Simulation summary

La2ScTiO6 (P4/mmm) by LAK (remark: doubtful) → density of states within about 0.2 eV of the Fermi energy 0.332 states/eV per atom, spin polarization near E<sub>F</sub> 61.62 %, largest single-site spin moment (m<sub>max</sub>) 0.565 μ_B
GeSe, 2D sheet, +0.8% uniaxial strain in its plane, at right angles to a shortest lattice vector by HSE06@PBE → calculated E<sub>g</sub>^dir 3.156 eV
CoZnO<sub>2</sub> (P3m1, no. 156), -3% biaxial strain in the (0001) plane by PET-OMat-S (machine-learned potential) (remark: not the ground state) → energy relative to the unstrained structure 13.96 meV per atom, average in-plane stress (tensile positive) -5.989 GPa
zinc-blende CdS (F-43m) by PBE → calculated E<sub>gap</sub> 1.04 eV; vs expt.: band gap 2.4 eV (zincblende, 300 K, direct)
Ba<sub>2</sub>GaSbO<sub>6</sub> (P4/mmm, no. 123) by PBE (remark: doubtful: it includes the strain energy of another functional's geometry) → formation enthalpy -2.14 eV per atom
ScCu<sub>2</sub>GaO<sub>4</sub> (P-3m1, no. 164), on the lattice of ScCu2InO4 by PBE0 → calculated E<sub>g</sub>^dir 3.333 eV
rock-salt PbTe (Fm-3m, no. 225) by PBEsol (remark: without LO-TO splitting) → highest phonon wavenumber at q = 0 (without LO–TO splitting) 46 cm⁻¹; vs expt.: highest zone-centre phonon 31.69 cm⁻¹ (300 K, zone-centre TO phonon)
Cr3RuCN3 (P3m1) by PET-OMat-S (machine-learned potential) → formation enthalpy -0.22 eV per atom
SnSe<sub>2</sub>, 2D sheet by PBE → CBM depth below vacuum 5.48 eV
Th (Fm-3m), started as I4/mmm by r2SCAN → density 12.04 g/cm³, average nearest-neighbor distance ⟨d<sub>NN</sub>⟩ 3.564 Å, cell parameter a 5.040 Å, min. NN distance for Th 3.564 Å; vs expt.: density 11.72 g/cm³ (given as specific gravity), a = 5.08 Å (fcc, 298 K)
zinc-blende SiGe (F-43m, no. 216), -1.6% biaxial strain in the (001) plane by HSE06@PBE → calculated E<sub>g</sub>^dir 2.648 eV
VSe (Cmcm, no. 63) by HSEsol → largest single-site spin moment (m<sub>max</sub>) 2.357 μ_B
TiO2 (Pnma), -4.5% biaxial strain in the (001) plane by PBEsol → static ε<sub>r</sub> 12.1; vs expt.: unstrained TiO2 (rutile, P42/mnm): static permittivity 173 (single crystal, along the principal crystal axis)
CeB3C3 (R3m), -3% biaxial strain in the (0001) plane by PBEsol → perpendicular strain ε<sub>⊥</sub> along the (0001) normal 2.997 %
Ca<sub>3</sub>NiTiO<sub>6</sub> (R-3c, no. 167) by r2SCAN → largest single-site spin moment (m<sub>max</sub>) 1.620 μ_B
MoWS<sub>4</sub> (P-6m2, no. 187) by PBE+D3(BJ) → calculated E<sub>gap</sub> 0.81 eV; vs expt.: MoWS4 (alloy, P63/mmc): band gap 1.4 eV (photoluminescence at ambient conditions)
SrPbTi2O6 (Pmm2) by r2SCAN → formation enthalpy -3.00 eV per atom
HSnPSe3, sheet by LDA → CBM depth below vacuum 4.15 eV
Sn<sub>3</sub>SiC<sub>4</sub> (P-43m, no. 215) by PBEsol → volume 14.3 Å³ per atom
2H-SiC, -1% biaxial strain in the (0001) plane by GW (G0W0@LDA) → calculated E<sub>gap</sub> 3.10 eV; vs expt.: unstrained SiC (2H, P63mc): band gap 3.2 eV
V2GeO4F2 (Pnma) by HSEsol → net magnetization 0.44 Bohr magnetons per atom
AlSbO<sub>4</sub> (C222<sub>1</sub>, no. 20), at 1.5 GPa by PET-OMat-S (machine-learned potential) → volume 16.4 Å³ per atom
TiNbC2 (P4/mmm), +1.5% biaxial strain in the (001) plane by PBEsol → density of states within about 0.2 eV of the Fermi energy 0.329 states/eV per atom, average v<sub>F</sub> 6.337 10⁵ m/s, energy relative to the unstrained structure 9.732 meV per atom, average in-plane stress (tensile positive) 9.652 GPa
BaAu<sub>2</sub>O<sub>4</sub> (I4<sub>1</sub>/a, no. 88) by rSCAN (remark: doubtful) → m<sub>h</sub>* (harmonic average over directions) 1.970 mₑ